DFT results

Q: What does DFT-PBE give for an Ir dopant on a Pt site (6-fold site) in KPt$_{2}$Se$_{3}$ (R$\bar{3}$m) (substituted fraction x = 1/8)?
A: The lattice constant a is 7.525 Å, the lattice constant c is 19.63 Å, the mean distance from the doped site to its 6 nearest neighbours is 2.527 Å and the change in volume per atom is -0.474 %.

Task: estimate the DFT-PBEsol result for the Co$_{2}$NiSi$_{6}$(11$\bar{2}$0) surface (P$\bar{3}$m1) (film thickness 3.8 Å).
Answer: density of states within about 0.2 eV of the Fermi level 0.488 states/eV per atom

Task: estimate the DFT-PBEsol result for the (100) surface of Cd3SSeTe (Imm2) (6.6 Å film) (remark: doubtful: it includes the strain energy of another functional's geometry).
Answer: surface energy 0.34 J/m²

Q: What does DFT (LDA) give for the K$_{2}$ClI(11$\bar{2}$0) surface (R$\bar{3}$m) (film thickness 11.4 Å)?
A: The electron affinity is 1.92 eV.

Task: estimate the DFT-PBEsol result for the CdHgSTe(11$\bar{2}$0) surface (R3m) (film thickness 8.7 Å).
Answer: ionization energy 5.37 eV

Task: estimate the DFT-HSE06 result for an In dopant on a Pb site in Pb$_{2}$HfTiO$_{6}$ (P4mm) (substituted fraction x = 1/6).
Answer: calculated gap between filled and empty levels 1.403 eV, net spin moment of the cell 1 μB and largest spin moment on one atom 0.195 μB

Task: estimate the PBE+D3(BJ) result for a Sn dopant on an In site (site 2 of 2) in gamma-InSe (R3m) (substituted fraction x = 1/14).
Answer: lattice constant a 4.036 Å, lattice constant c 24.80 Å, mean distance from the doped site to its 4 nearest neighbours 2.754 Å and change in volume per atom 0.071 %

Task: estimate the PET-OMat-S (machine-learned potential) result for B2 HfRu (Pm$\bar{3}$m).
Answer: volume 17.0 Å³ per atom
When it is measured, the volume is 16.90 Å³/atom (diffraction).

Task: estimate the PET-MAD-S 1.6 (machine-learned potential) result for a neutral vacant Nb site in a sheet of NbWS$_{4}$ (36-atom simulation cell, with respect to the elemental phases).
Answer: formation energy 6.74 eV

Q: What does DFT-r2SCAN give for a neutral Li vacancy in beta-LiPb (Pm-3m) (32-atom cell)?
A: The density of states within about 0.4 eV of the Fermi level is 0.343 states/eV per atom.

Q: What does revPBE give for the Mn$_{2}$HgS$_{3}$(1 0 0) surface (Imm2) (film thickness 8.1 Å)?
A: The largest spin moment on one atom is 4.580 μB.

Task: estimate the HSE06@PBE result for the HfSnS$_{4}$(1 1 0) surface (Imma) (film thickness 5.1 Å).
Answer: calculated band gap 2.13 eV

Task: estimate the Stillinger-Weber (force field) result for Cd$_{2}$Zn$_{3}$S$_{3}$Te$_{2}$ (R3m).
Answer: lowest optical phonon at the zone centre (negative if imaginary) 39.30 cm⁻¹

Q: What does PET-OMAD-S (machine-learned potential) give for the TaNbN$_{2}$(11$\bar{2}$0) surface (P$\bar{6}$m2) (film thickness 8.9 Å)?
A: The surface energy is 2.55 J/m².

Q: What does RPBE give for a neutral Al antisite on the Cu site (site 2 of 3) in PtCu$_{3}$Al$_{8}$ (C222) (36-atom simulation cell)?
A: The density of states within about 0.4 eV of the Fermi level is 0.357 states/eV per atom.

Q: What does PET-OMat-S (machine-learned potential) give for the beta-Y$_{2}$Si$_{2}$O$_{7}$(1 1 0) surface (C2/m) (film thickness 5.4 Å)?
A: The surface energy is 1.01 J/m².

Task: estimate the DFT-PBEsol result for a Si dopant on an As site (4-fold site) in FeNiAs$_{4}$ (R$\bar{3}$m) (substituted fraction x = 1/16).
Answer: substitution energy -0.25 eV

Q: What does DFT-PBEsol give for a neutral vacant Al site (6-fold site) in YAl$_{3}$O$_{6}$ (C2/m) (30-atom simulation cell)?
A: The net spin moment of the cell is 3 μB and the largest spin moment on one atom is 0.250 μB.

Q: What does DFT-r2SCAN give for epsilon-FeSi-type NiSi?
A: The volume is 11.1 Å³ per atom.
In the lab, NiSi (Pnma) shows a volume of 12.09 Å³/atom (diffraction).

Q: What does r2SCAN+rVV10 give for an Al dopant on an Ir site in IrTe$_{2}$ (C2/m) (25% Al doping, +0.75% biaxial strain in the (11$\bar{2}$0) plane)?
A: The density of states within about 0.4 eV of the Fermi level is 0.483 states/eV per atom.

Task: estimate the PET-MAD-S 1.6+D3(BJ) (machine-learned potential) result for a free-standing 2D crystal of Bi$_{3}$SbTe$_{6}$ (Pm) (N = 3 layers).
Answer: cleavage energy 0.34 J/m²

Task: estimate the HSE06@PBE result for the (10-10) surface of Ga3PAs2 (P63mc) (10.2 Å film).
Answer: ionization energy 5.29 eV

Task: estimate the DFT-PBEsol result for the HfZr$_{2}$NbN$_{4}$(11$\bar{2}$0) surface (P$\bar{6}$m2) (film thickness 7.7 Å).
Answer: density of states within about 0.2 eV of the Fermi level 0.595 states/eV per atom

Q: What does DFT-PBEsol give for CdZnSn$_{2}$O$_{6}$ (R3)?
A: The calculated widest gap near the Fermi level is 1.208 eV and the calculated gap between filled and empty levels is 1.208 eV.

Task: estimate the DFT-PBEsol result for the TaNbP$_{2}$(1 1 0) surface (Pmm2) (film thickness 5.9 Å).
Answer: surface energy 2.56 J/m²

Task: estimate the DFT-PBEsol result for the TiCoSi(0 1 0) surface (Pnma) (film thickness 5.5 Å).
Answer: density of states within about 0.2 eV of the Fermi level 0.771 states/eV per atom

Q: What does DFT-PBE give for PtNiSi$_{2}$ (Pmc2$_{1}$)?
A: The volume is 13.8 Å³ per atom.

Q: What does AM05 give for a Mo dopant on a Zr site in ZrTaSi$_{2}$ (R$\bar{3}$m) (substituted fraction x = 1/7)?
A: The density of states within about 0.4 eV of the Fermi level is 0.454 states/eV per atom.

Task: estimate the SevenNet-0 (machine-learned potential) result for BaPbTi$_{2}$O$_{6}$ (P4mm).
Answer: volume 13.3 Å³ per atom

Task: estimate the PW91 result for the PdNiGe$_{2}$(1 0 0) surface (Pmn2$_{1}$) (film thickness 7.1 Å).
Answer: work function 4.39 eV

Q: What does HSE06@PBE give for a film with its surfaces parallel to the (110) planes of HgTe (thickness ≈ 12 Å)?
A: The calculated smallest direct gap is 0.984 eV.

Q: What does DFT-PBEsol give for the (110) surface of half-Heusler ScNiSb (F-43m) (6.4 Å film)?
A: The surface energy is 1.60 J/m².